First-principles data

Calculations on TaFe2 [Fd-3m] with DFT (PBEsol) yield a largest atomic spin magnetic moment of 1.255 μ_B, a VRH Poisson's ratio of 0.267, an isotropic aggregate VP of 5.178 km/s, a speed of sound (shear waves, polycrystal) of 2.921 km/s and a θD from the mean sound velocity of 416.6 K.

Calculations on α-GeTe [R3m] with DFT (PBEsol) yield a bulk modulus B of 45 GPa. When GeTe (R3m) is measured, the bulk modulus is 36.7 GPa (resonant ultrasound spectroscopy at room temperature).